crystal	symmetry	method	result	lab value
Ga2CdGeN4	No. 82	PBEsol	lattice constant a 4.591 Å; lattice constant c 9.240 Å	-
YGa2	P6/mmm	PBE	lattice constant a 4.234 Å; lattice constant c 4.106 Å; density 5.947 g/cm³; mean distance to the nearest neighbour 2.694 Å; shortest distance between two atoms 2.445 Å	a = 4.197, c = 4.094 Å (polycrystal, powder X-ray diffraction)